Computed values

[HSE03] MgRu2B2 (P4/mbm, tetragonal): mean atomic volume = 10.5 Å3/atom
[r2SCAN] Cs5K3S2Se2 (Cm, monoclinic), ε_[100] = -2.4%, uniaxial: mean atomic volume = 43.3 Å3/atom
[SOGGA11] B2NP (I-42d, tetragonal): mean atomic volume = 8.4 Å3/atom
[MS2] Al2NP (Pmn21), at 6 GPa: mean atomic volume = 13.9 Å3/atom
[r2SCAN] Sc2Ni2Sn (Cmmm, orthorhombic): mean atomic volume = 17.3 Å3/atom [measured: Sc2Ni2Sn (P4/mbm): volume = 17.00 Å³/atom (diffraction)]
[r2SCAN+D3(BJ)-ATM] InGa2BSb3P (Cm), +2% biaxial strain in the (010) plane: mean atomic volume = 25.6 Å3/atom
[r2SCAN] La2SeSF2 (Imm2, orthorhombic): mean atomic volume = 20.7 Å3/atom
[HSE06] BaPtAs2 (Cmcm, orthorhombic): mean atomic volume = 23.2 Å3/atom
[HSE06] Zr4PdAg (I422, tetragonal): mean atomic volume = 20.6 Å3/atom
[r2SCAN] RbNa2TeF (P4/mmm): mean atomic volume = 25.8 Å3/atom
[GFN1-xTB (tight binding)] GaAl5PAs5 (P3m1): mean atomic volume = 21.9 Å3/atom
[PBEsol] LiCaRuGa3 (R3m, rhombohedral), +1.5% equibiaxial strain in (0001): mean atomic volume = 17.6 Å3/atom